Q: What does SevenNet-l3i5 (machine-learned potential) give for zinc-blende InSb [F-43m]?
A: The Vickers hardness (empirical model) is 1.798 GPa, the polycrystalline longitudinal sound velocity is 3.162 km s⁻¹, the speed of sound (shear waves, polycrystal) is 1.491 km s⁻¹ and the Debye temperature (elastic) is 150.3 K.
In experiments on InSb (F-43m), the Knoop hardness is 2.16 GPa, the longitudinal speed of sound is 3.66 km/s (298 K), the transverse speed of sound is 1.91 km/s (293 K) and the Debye temperature is 200 K (calorimetric, limit at 0 K).

Task: estimate the PBE result for cubic ScTi3N4 [Pm-3m, #221].
Answer: bulk modulus B 255 GPa

Q: What does r²SCAN+D3(BJ) give for trigonal In3GaSe4 [P3m1, #156] (ε_biax = -1% in the (10-10) plane)?
A: The computed smallest direct gap is 0.651 eV.

Task: estimate the HSE06@PBE result for trigonal In3GaSe3S [P3m1, #156] (ε_biax = +0.75% in the (0001) plane).
Answer: computed smallest direct gap 0.956 eV

Q: What does AM05 give for wurtzite AlN [P63mc] (remark: doubtful: it includes the strain energy of another functional's geometry)?
A: The energy difference ΔE with respect to the zincblende phase is -22.71 meV per atom.

Q: What does r2SCAN give for C54 titanium digermanide [Fddd, #70]?
A: The ΔHf is -0.4 eV/atom.

Q: What does Stillinger-Weber (force field) give for trigonal CdHgZn2S4 [P3m1, #156] (ε_biax = -1% in the (0001) plane)?
A: The volume per atom is 22 Å3/atom.

Task: estimate the PBE result for tetragonal Li2PdI6 [I4/mmm, #139].
Answer: softest optical mode frequency at q = 0 (negative if unstable) -189.3 cm-1

Q: What does PBEsol give for orthorhombic Pb3HfSn2O9 [Cmmm, #65] (remark: doubtful)?
A: The harmonic average of the effective mass of holes over crystal directions is 1.712 m0.

Q: What does PBEsol give for orthorhombic ScAlAs2 [Pnma, #62]?
A: The volume per atom is 19 Å3/atom.

Q: What does PBE+D3(BJ) give for trigonal bismuth monotelluride (BiTe) [P-3m1, #164] (ε_biax = +2.4% in the (0001) plane)?
A: The volume per atom is 34 Å3/atom.
In the lab, unstrained BiTe (P-3m1) shows a volume of 33.94 Å³/atom (diffraction).

Task: estimate the HSE06@PBE result for trigonal InGaN2 [P3m1, #156] (ε_biax = +1% in the (0001) plane).
Answer: computed E_gap 1.1 eV
As measured, In0.5Ga0.5N (alloy, wurtzite, P63mc) has a band gap of 1.75 eV (film, 295 K, optical absorption).

Q: What does rev-vdW-DF2 give for TaWTe4 [P-6m2]?
A: The volume per atom is 26 Å3/atom.

Q: What does PBEsol give for monoclinic Li3Co2CuO6 [C2/m, #12]?
A: The a is 12.48 Å, the b lattice parameter is 2.826 Å, the lattice parameter c is 5.689 Å, the crystal density is 5.059 g/cm3, the mean nearest-neighbour distance is 1.939 Å and the interaxial angle β in the conventional cell is 102.6 deg.

Task: estimate the r2SCAN result for rhombohedral Hf3Zr3AlGe [R-3, #148].
Answer: crystal density 9.198 g/cm3, mean nearest-neighbour distance 2.801 Å, a 7.741 Å, lattice parameter c 18.97 Å and average nearest-neighbor distance at the 12-coordinate Ge site 3.061 Å

Q: What does PBE+U give for O3-type sodium chromite?
A: The volume per atom is 11 Å3/atom.

Task: estimate the PBE result for trigonal Cd2AsCl [P3m1, #156] (ε_biax = +2% in the (0001) plane).
Answer: volume per atom 32 Å3/atom

Task: estimate the PBE+D3(BJ) result for rhombohedral In4P2AsSb [R3m, #160].
Answer: computed E_gap 0.0 eV

Task: estimate the r2SCAN result for trigonal Nb5MoC3N3 [P3m1, #156] (ε_biax = -1.5% in the (0001) plane).
Answer: ε⊥ (normal to the (0001) plane) 0.817 %

Q: What does PBE0@PBE give for WSSe [R3m]?
A: The computed E_gap is 1.9 eV.
In the lab, WSSe (R3m) shows an optical gap of 1.77 eV (film, 1 layer, 295 K, micro-photoluminescence peak).

Q: What does r2SCAN give for Cs2NaBiF6 [Fm-3m]?
A: The electron effective mass is 1.49 m0.

Q: What does LAK give for trigonal InAlN2 [P3m1, #156] (ε_biax = +1% in the (0001) plane)?
A: The volume per atom is 13 Å3/atom.

Q: What does PBEsol give for TiZn [R-3m]?
A: The ΔHf is 0.0 eV/atom.

Task: estimate the SevenNet-0 (machine-learned potential) result for orthorhombic Rb2VPAs [Immm, #71].
Answer: volume per atom 27 Å3/atom